First-principles data

According to DFT (PBEsol), hexagonal close-packed zirconium (+2.4% axial strain along [11$\bar{2}$0] at fixed cross-section) has an electron mean free path (EMFP) at 300 K of 2.919 nm.
According to PBEsol+D3(BJ), L10 AuCu (P4/mmm) (+1.5% biaxial strain in the (001) plane, other dimensions held) has a near-Fermi-level density of states (DOS, window half-width ≈ 0.2 eV) of 0.309 states/eV per atom, a mean Fermi speed of 11.01 10⁵ m/s, an energy difference ΔE with respect to the unstrained lattice of 7.038 meV/atom and an average in-plane stress (tensile positive) of 5.630 GPa.
At the DFT (PBEsol) level, NiCoSi2 (P4/mmm) (on the lattice of RuCoSi2) shows a bulk resistivity × MFP, basal plane of 7.871 10⁻¹⁶ Ω m² and a ρ$_{0λ}$ along c of 9.951 10⁻¹⁶ Ω m².
According to DFT (PBEsol), Sb2AlP3 (I-4m2) (remark: without LO-TO splitting) has a top zone-centre optical mode of 424 cm⁻¹.
At the DFT (PBE) level, GaN (gallium mononitride) (uniaxially strained by -3% along [0001]) shows a volume per atom of 11.5 Å³/atom. Experimentally, unstrained GaN (P63mc) has a volume of 11.52 Å³/atom (diffraction).
According to DFT (PBEsol), K$_2$Te (dipotassium telluride) (Fm$\bar{3}$m) (uniaxially strained by +1% along [001]) has a volume per atom of 44.0 Å³/atom. In the lab, unstrained K2Te (Fm-3m) shows a volume of 45.15 Å³/atom (diffraction).
According to DFT (PBEsol), L12 lanthanum tristannide has an incompressibility of 64 GPa. Measurements on it find a bulk modulus of 51.5 GPa (295 K, from elastic constants of the neutron phonon dispersion).
At the PET-MAD-S 1.6 (machine-learned potential) level, BeZnS$_2$ (P3m1) shows an elastic stiffness constant C$_{44}$ of 38.82 GPa, a Poisson's ratio (Hill) of 0.270, a longitudinal sound speed in the polycrystalline material of 6.524 km s⁻¹, a speed of sound (shear waves, polycrystal) of 3.662 km s⁻¹ and a Θ$_D$ (elastic) of 471.7 K.